Simulation summary

We ran r²SCAN+rVV10 on Y2ZrTe4 in C2/m and found that its cell volume per atom is 31.1 A^3/atom.
When RuNb3 in P4/mmm is calculated with DFT (r2SCAN), the (ρλ)_max (worst transport axis) is 11.6 ×10⁻¹⁶ Ω m².
We ran r²SCAN+rVV10 on La5SbS4 in Immm and found that its position of the reflectivity dip is 560 nm and its reflectivity at the bottom of the spectral dip is 18 %.
When CaNF in C2/m is calculated with DFT (r2SCAN), the C11 is 97.3 GPa, the C12 is 49.7 GPa, the C13 is 50.7 GPa, the C22 is 147 GPa, the C23 is 68.3 GPa and the C33 is 152 GPa.
When BiCoAs in P21/c is calculated with DFT (r2SCAN), the (ρλ)_max (worst transport axis) is 241 ×10⁻¹⁶ Ω m².
When AuBaSbSe3 in P21/m is calculated with r²SCAN+rVV10, the ratio of bulk to shear moduli (K/G) is 2.02, the longitudinal sound velocity is 3.08 km/s, the transverse sound velocity is 1.68 km/s, the vm is 1.88 km/s, the TD is 185 K and the minimal lattice thermal conductivity (k_min) is 0.39 W/(m·K).
We ran r²SCAN+rVV10 on In5I6 in C2/m and found that its formation energy from the elements is -0.46 eV per atom.
We ran DFT (r2SCAN) on CuLa2N in Cmcm and found that its (ρλ)_max (worst transport axis) is 32.1 ×10⁻¹⁶ Ω m².
When AgBaAsSe3 in C2/m is calculated with r²SCAN+rVV10, the average Ag Bader charge is 0.31 e, the average Ba Bader charge is 1.49 e, the average As Bader charge is 0.45 e and the average Se Bader charge is -0.75 e.
We ran DFT (r2SCAN) on RhRuTiSb in I-4m2 and found that its unscreened Drude plasma energy is 2.19 eV, its minimum unscreened plasma energy over polarizations is 1.54 eV, its ħω of the lowest plasmon is 21.83 eV, its solar energy absorption of an opaque layer is 45 %, its daylight transmittance of a 10 nm film is 14 % and its energy width ΔE of the hyperbolic window is 0.00 eV.
When ZnAuCuNi in Pmmm is calculated with DFT (r2SCAN), the modulus of rigidity is 63.3 GPa, the elastic modulus is 168 GPa, the Poisson's ratio (μ) is 0.33, the calculated density is 12.2 g/cc, the bulk modulus is 166 GPa and the universal elastic anisotropy (AU) is 0.76.
When RbBeMnS3 in Cmcm is calculated with DFT (r2SCAN), the formation energy from the elements is -1.18 eV per atom.
When CaFr2Cl4 in I4/mmm is calculated with DFT (r2SCAN), the r2SCAN band gap without spin-orbit coupling is 5.53 eV.
We ran DFT (r2SCAN) on crawfordite (Na3SrCO7P) and found that its C11 is 109 GPa, its C12 is 26.5 GPa, its C13 is 38.3 GPa, its C22 is 99.3 GPa, its C23 is 31.9 GPa and its C33 is 105 GPa.
When Au2SrP in I-4m2 is calculated with DFT (r2SCAN), the formation energy from the elements is -0.75 eV per atom.
When ZrGeTe3 in Pnma is calculated with r²SCAN+rVV10, the valence-band separation Ev1 − Ev2 is 0.00 eV.
When body-centered cubic elemental tantalum is calculated with DFT (r2SCAN), the unscreened Drude plasma energy is 8.85 eV, the ħω of the lowest plasmon is 21.90 eV, the plasmonic figure of merit −ε′/ε″ at 633 nm is 0.74, the solar energy absorption of an opaque layer is 32 %, the daylight transmittance of a 10 nm film is 48 % and the mean ε2 over 800–2500 nm (interband only, no Drude term) is 5.1. In the lab, it shows a plasma energy of 7.2 eV (295 K, Drude fit).
When Sc6PtAs2 in P-62m is calculated with DFT (r2SCAN), the Re εr at 633 nm wavelength is -2.2 and the imaginary part of the dielectric constant at a wavelength of 633 nm is 13.
We ran hybrid DFT (HSE06) on PuLa2SrAs4 in P2/m and found that its calculated band gap is 0.00 eV.
When C15H12Cl2N2O3 in Cc is calculated with r²SCAN+rVV10, the dNN(C–Cl) is 1.73 angstrom.
When Mg2ZnSn in P4/mmm is calculated with DFT (r2SCAN), the cell volume per atom is 20.2 A^3/atom.
We ran r²SCAN+rVV10 shifted to the HSE06 gap on DyHCl2 in P63/mmc (remark: 4f levels left out) and found that its lowest photon energy with direct absorption coefficient α_dir ≥ 1 μm⁻¹ is 5.45 eV, its calculated offset of the absorption onset above the band gap is 0.06 eV, its lowest photon energy with direct absorption coefficient α_dir ≥ 10 μm⁻¹ is 5.57 eV, its α at 589 nm (direct transitions only) is 0.00 per μm and its ideal PCE at 0.5 μm absorber thickness (direct transitions only) is 0.0 %.
We ran DFT (r2SCAN) on Ba2AgGa4Si3 in P-4m2 and found that its 400–700 nm absorption cross section per volume of a sphere in water in the small-particle limit is 13 μm²/μm³ and its 700–1350 nm absorption cross section per volume of a sphere in water in the small-particle limit is 4.7 μm²/μm³.
We ran DFT (r2SCAN) on Sc4CS in Imma and found that its dNN(Sc–C) is 2.27 angstrom and its dNN(Sc–S) is 2.51 angstrom.